Computed values

Al2Ga2P3Sb [No. 160] (+4.5% shear deformation between [0001] and [1-100]) was studied in GW (G₀W₀@HSE06), where its calculated minimum direct band gap equals 1.298 eV. Within DFT-PBEsol, Hg5S2Te3 [I-4m2] is found to have a lowest optical phonon frequency at Γ (imaginary shown as negative) of 13.03 1/cm, a directionally averaged lattice thermal conductivity κL at room temperature of 0.507 W m-1 K-1, a κL perpendicular to c at room temperature of 0.547 W m-1 K-1 and a κl,avg (300 K, no isotope scattering) of 0.508 W m-1 K-1. TiZr2TaN4 [No. 25] was studied in SevenNet-l3i5 (machine-learned potential), where its lowest optical phonon frequency at Γ (imaginary shown as negative) equals 143.1 1/cm. KHBr2 [No. 166] (-1.2% strain applied along the [1-100] axis) was studied in DFT-PBEsol, where its lowest optical phonon frequency at Γ (imaginary shown as negative) equals 53.64 1/cm. Within DFT-r2SCAN, CuPt-ordered Ga0.5Al0.5As (ε_biax = -0.75% in the (0001) plane) is found to have a calculated energy gap of 1.41 eV. SnCdCu2S2Te2 [No. 42] (P = 2 GPa) was studied in DFT-HSE06, where its calculated energy gap equals 0.62 eV. Within PET-OMAD-S (machine-learned potential), Ga3PBi2 [No. 156] is found to have a formation energy per atom of 0.00 eV/atom. Within DFT-HSE06, Cs3F2Br [No. 164] ((10-10) biaxial strain, ε∥ = -4.5%, ε⊥ = 0) is found to have a calculated minimum direct band gap of 5.742 eV. GaSiCN [No. 156] (same cell size and shape as AlSiCN) was studied in DFT-r2SCAN, where its average nearest-neighbor distance equals 1.831 Å and its ⟨dNN⟩ (Ga site, 4-fold coordination) equals 1.940 Å. Within DFT-HSE06, cubic TiSrO3 is found to have a V/N of 11.8 Å³/atom. In experiments on it, the volume is 11.91 Å³/atom (diffraction). Within r2SCAN+SOC, ZrCu2P2 [No. 164] (+4.5% uniaxial deformation along [0001], cell otherwise fixed) is found to have a N(E) within ~0.2 eV of EF of 0.149 states/eV per atom, a strain energy per atom of 21.63 meV per atom and a stress along the uniaxial loading direction (positive for tension) of 9.528 GPa. NiCoB2 [No. 31] was studied in DFT-PBEsol, where its elastic Debye temperature θD equals 726.0 K. Cu3SrBa2O6 [No. 12] (ε_biax = +1.6% in the (100) plane) was studied in DFT-r2SCAN, where its a-axis length equals 9.204 Å, its unit cell dimension b equals 5.674 Å, its cell parameter along the c axis equals 6.789 Å, its crystal density equals 6.088 g/cm^3, its average nearest-neighbor distance equals 2.162 Å and its minimum first-shell distance around O equals 1.988 Å. Within AM05, CuLaN [No. 129] is found to have a N(E) within ~0.2 eV of EF of 0.352 states/eV per atom. Within DFT-PBEsol, Ca2LaNbO6 [C2/m] is found to have a lowest optical phonon frequency at Γ (imaginary shown as negative) of -55.40 1/cm, a one-third of the trace of the high-frequency dielectric tensor of 4.750 and a direction-averaged n(0) of 2.179. Within Stillinger-Weber (force field), CdHg4SeTe4 [No. 160] is found to have a bulk modulus of 44 GPa.